Within LDA, ScIn2GaO6 in R3 (-2.4% uniaxial strain along [11-20]) is found to have a volume of 11 Å³ per atom. Within PET-OMat-S (machine-learned potential), Ta2O5 in C2/m is found to have a lowest zone-center optical phonon frequency (negative if imaginary) of 91.35 1/cm. Within LDA, monoclinic ordered Ge₀.₂₅Si₀.₇₅ in C2/m (at 4 GPa) (remark: without LO-TO splitting) is found to have an ω_max(Γ) of 533 1/cm. Measurements on Ge0.25Si0.75 (diamond-type random alloy, Fd-3m) find a highest zone-centre phonon of 502 cm⁻¹ (film, 300 K, Raman scattering). Within PBE+D3(BJ), matlockite-type bismuthyl chloride (at 2 GPa) is found to have a low-frequency dielectric constant of 34. Within PBE, rhombohedral MgMnTe₂ in R3m (remark: not the ground state) is found to have a magnetization M of 1.2 μB/atom. trigonal ordered ScTeCl₀.₅I₀.₅ in P3m1 was studied in PET-OMAD-S+D3(BJ) (machine-learned potential) (remark: without LO-TO splitting), where its ω_max(Γ) equals 289 1/cm. monoclinic In₅Al₂N₇ in C2 (-0.8% equibiaxial strain in (001)) was studied in PBEsol, where its volume equals 14 Å³ per atom. Within PBE, CoCuAl3 in P3m1 is found to have an electronic density of states near the Fermi level (within about 0.2 eV) of 0.273 states/eV per atom. SrCoSO2 in P4/mmm was studied in LDA, where its ΔEf equals -1.5 eV atom⁻¹. Within PET-OMat-S (machine-learned potential), trigonal PdAl₂Ge₂ in P3̄m1 is found to have a C44 of 11.15 GPa, a Poisson's ratio νH in the Hill approximation of 0.461, a speed of sound (longitudinal, polycrystalline) of 3.930 km s⁻¹, a transverse elastic wave velocity in the polycrystal of 1.064 km s⁻¹ and a Debye temperature from elastic constants of 137.0 K. Within LDA, Al7P2As5 in R3m is found to have an electron band mass of 0.35 m0. hexagonal titanium aluminide in P6̄m2 (+2% equibiaxial strain in (0001)) was studied in PET-OMat-S (machine-learned potential), where its strain energy equals 7.126 meV atom⁻¹ and its mean in-plane stress (negative in compression) equals 3.024 GPa.